Calculated properties

Task: estimate the r2SCAN meta-GGA result for Ti₁₃Ga₃B₂₀ (P6̄m2).
Answer: net spin moment 0.00 Bohr magnetons per atom

Q: What does HSE06 hybrid DFT give for CuSiO3 (Pnma)?
A: The computed band-gap energy is 3.90 eV.
In experiments on CuSiO3 (dehydrated dioptase, R-3), the band gap is 3.52 eV (powder, 300 K, UV-VIS reflectance).